DFT results

The (110) face of CaYPt2 intermetallic (space group Fm-3m) (9.7 Å film) was studied in HSEsol (remark: doubtful: it includes the strain energy of another functional's geometry), where its surface energy γ equals 1.01 J/m^2.

The (110) face of yttrium silver sulfide YAgS2 (space group C2/m) (11.5 Å film) was studied in LDA (remark: doubtful: it includes the strain energy of another functional's geometry), where its surface energy γ equals 0.74 J/m^2.

Within BEEF-vdW, the (110) face of TiMnRhCo intermetallic (space group F-43m) (8.4 Å film) (remark: doubtful) is found to have a work function φ of 4.64 eV.

Experiment gives SnO2 (Pbcn) a band gap of 3.74 eV (film, optical transmission). Within r2SCAN+D3(BJ)-ATM, the Na_Sn defect in α-PbO2-type tin(IV) oxide (1 in 8) is found to have a calculated largest Eg near the Fermi energy of 1.482 eV and a calculated E_LUMO − E_HOMO of 0.000 eV.

Within rev-vdW-DF2, the (100) face of La3Pd intermetallic (space group Pnma) (3.6 Å film) is found to have a near-Fermi-level density of states (DOS, window half-width ≈ 0.2 eV) of 2.300 states/eV per atom.

Within PBEsol, LuNiIn intermetallic (space group P-62m) is found to have a near-Fermi-level density of states (DOS, window half-width ≈ 0.4 eV) of 0.653 states/eV per atom.

The Mg_Fe defect in full-Heusler Co2FeGe (1 in 8) was studied in PBEsol+DMFT, where its largest lasting magnetic moment of any d shell in the paramagnetic regime equals 2.601 μB and its largest equal-time local magnetic moment of any d shell equals 2.783 μB.

Within r²SCAN, Ge7Si5 (space group Pm) is found to have an a of 5.559 angstrom, a unit-cell parameter b of 3.939 angstrom and a c-axis lattice parameter of 11.83 angstrom.